First-principles data

We ran r2SCAN+rVV10, from the optical spectrum on orthorhombic WTa<sub>3</sub>BC<sub>3</sub> (Cmcm, orthorhombic) (wavelength: 633, thickness: 10) and found that its free-carrier plasma frequency ω<sub>p</sub> is 5.60 eV.

When hexagonal ReB<sub>2</sub> (P6<sub>3</sub>/mmc, hexagonal) is calculated with r2SCAN, from the optical spectrum, the free-carrier plasma frequency ω<sub>p</sub> is 6.19 eV.

We ran HSE06 on KAsH2 (P21/m) and found that its computed band-gap energy is 2.74 eV.

We ran r2SCAN+rVV10 on rhombohedral V<sub>2</sub>PbCl<sub>6</sub> (R3, rhombohedral) and found that its largest local moment is 2.45 μB, its magnetisation μ<sub>0M</sub> is 0.00 T and its ferromagnetic stabilization energy relative to the lowest competing magnetic order is -12 meV per magnetic atom.

We ran PBEsol, for the best-conducting or the mean polarisation on orthorhombic Al<sub>2</sub>AuMg<sub>3</sub> (Pmma, orthorhombic) (wavelength: 250, thickness: 10) and found that its lowest plasmon energy for the most conductive or the average polarisation is 12.18 eV.

In the lab, PbTlI3 (Cmcm) shows a volume of 40.81 Å³/atom (diffraction). When orthorhombic PbTlI<sub>3</sub> (Cmcm, orthorhombic) is calculated with rev-vdW-DF2, the atomic volume is 41.1 Å³ per atom.

When monoclinic ordered Li<sub>3</sub>Ge<sub>0.5</sub>Si<sub>0.5</sub> (P2<sub>1</sub>/m, monoclinic) is calculated with r2SCAN+rVV10, from the Fermi surface, the direction-averaged plasma frequency is 2.85 eV.

When CaCdSn (P-62m) (compare: structure) is calculated with PBEsol, the GGA-PBEsol atomic volume is 25.60 Å³ per atom and the PBEsol formation energy is -0.546 eV atom⁻¹.